When Li (Im-3m) is calculated with PET-MAD-S 1.6 (machine-learned potential), the bulk modulus is 12 GPa. Experiment gives Li (Im-3m) a bulk modulus of 11.6 GPa (bcc, 298 K).
When CoPtCu (P3m1) is calculated with SevenNet-l3i5 (machine-learned potential), the bulk modulus is 259 GPa.
We ran SevenNet-l3i5 (machine-learned potential) on Sc2GeSiO7 (Cm) and found that its bulk modulus is 147 GPa.
We ran DFT (PBE) on BN (F-43m) and found that its bulk modulus is 374 GPa. When it is measured, the bulk modulus is 369 GPa (cubic).
We ran DFT (PBE) on SnSi2Ge3 (Imm2) and found that its bulk modulus is 61 GPa.
When Fe2Pt3Pd3 (P4mm) is calculated with EAM (force field), the bulk modulus is 231 GPa.
We ran DFT (PBEsol) on RuNiSi4 (P4/mmm) and found that its bulk modulus is 170 GPa.
When GeSi3C3Sn (P3m1) is calculated with DFT (PBE), the bulk modulus is 129 GPa.
We ran DFT (PBE) on YIn3N4 (Cmmm) and found that its bulk modulus is 156 GPa.
We ran DFT (PBE) on Li2TaNbO6 (R3) and found that its bulk modulus is 113 GPa.
When indium(III) sulfide (R-3c) is calculated with WC, the bulk modulus is 78 GPa. Measurements on In2S3 (I41/amd) find a bulk modulus of 63 GPa (powder, high-pressure X-ray diffraction).
When SnGeBi4Te8 (Cm) is calculated with PET-OMAD-S+D3(BJ) (machine-learned potential), the bulk modulus is 44 GPa.
When Cs4Ba3Na5 (Amm2) is calculated with MACE-MPA-0 (machine-learned potential) (remark: doubtful: it relaxed to a cell whose proportions differ from the given one's by over 8%), the bulk modulus is 4 GPa.
When AuCuSb (Pmm2) is calculated with PET-OMat-S (machine-learned potential), the bulk modulus is 91 GPa.
When Ni2PAs (C2/m) is calculated with PET-OMat-S (machine-learned potential), the bulk modulus is 145 GPa.
When NaLaZn2Cd2P4 (Pm) is calculated with PET-MAD-S 1.6 (machine-learned potential), the bulk modulus is 59 GPa.
When ScAlGa2O6 (R3) is calculated with MACE-MPA-0 (machine-learned potential), the bulk modulus is 191 GPa.
When NiTiCl6 (R3) is calculated with MACE-MPA-0+D3(BJ) (machine-learned potential), the bulk modulus is 17 GPa.
When Zr2GeSiO8 (I-4) is calculated with DFT (PBE), the bulk modulus is 211 GPa.
We ran PET-OMAD-S (machine-learned potential) on galena (PbS) (Fm-3m) and found that its bulk modulus is 53 GPa. Experimentally, it has a bulk modulus of 62 GPa (cubic, polycrystal, 293 K).
When Cd6SeS2Te3 (P31m) is calculated with Stillinger-Weber (force field), the bulk modulus is 48 GPa.
When ZrTiNbN3 (Imm2) is calculated with SevenNet-0 (machine-learned potential), the bulk modulus is 282 GPa.
When Mg2CdPr (Fm-3m) is calculated with MACE-MPA-0 (machine-learned potential), the bulk modulus is 42 GPa.
We ran PET-OMat-S (machine-learned potential) on InBP2 (R3m) and found that its bulk modulus is 80 GPa.
We ran PET-OMat-S (machine-learned potential) on Nb4W2Ta3Mo (Amm2) and found that its bulk modulus is 201 GPa.
We ran DFT-LDA on Ti4C3N (Pm-3m) and found that its bulk modulus is 301 GPa.
We ran RPBE on Cd4TeS3 (P-43m) and found that its bulk modulus is 42 GPa.
We ran MACE-MPA-0 (machine-learned potential) on MnFe2 (P-3m1) and found that its bulk modulus is 115 GPa.
When Ti2TaNbO8 (Pm) is calculated with SevenNet-l3i5 (machine-learned potential), the bulk modulus is 179 GPa.
When Mn3Fe3Ge2 (Amm2) is calculated with MACE-MPA-0 (machine-learned potential), the bulk modulus is 95 GPa.
When BaLa2ZrO6 (P21/c) is calculated with MACE-MPA-0 (machine-learned potential), the bulk modulus is 87 GPa.
We ran PET-OMat-S (machine-learned potential) on Ga5AlAs5Sb (P3m1) and found that its bulk modulus is 56 GPa.